Calculations on Sr4Cu2O7 (space group P21/c) with r2SCAN+rVV10 yield a volume per atom of 13.7 Å^3/atom.
Calculations on the triclinic Cu13Ge2 (001) surface (space group P-1, triclinic) with r2SCAN yield a surface formation energy of 1.23 J m-2.
Calculations on triclinic Mg4Cd8Zn4Te15Se (space group P1, triclinic) with HSEsol yield an E_form of -0.68 eV atom⁻¹.
With r2SCAN+U, we obtain for triclinic Sr16V7WO32 (space group P-1, triclinic) a ρ of 5.44 g cm⁻³, an E_compound − E_competing phases of -11 meV per atom and a N(EF) of 0.06 per eV per atom.
With r2SCAN, we obtain for orthorhombic Y4Ru4O13F (space group Imm2, orthorhombic) a largest local moment of 1.16 μB, a magnetization of 0.00 T and an energy by which FM order is favored over the best competing order of -48.3 meV per magnetic atom.
With r2SCAN, we obtain for orthorhombic Mg2Au (space group Pnma, orthorhombic) a volume per atom of 19.0 Å^3/atom. In the lab, Mg2Au (Pnma) shows a volume of 19.01 Å³/atom (diffraction).
With HSE06, we obtain for orthorhombic KLi2BO3 (space group Pmmn, orthorhombic) a computed band gap of 6.00 eV.
With r2SCAN, we obtain for cubic YMgHg2 (space group Fm-3m, cubic) an E_form of -0.53 eV atom⁻¹.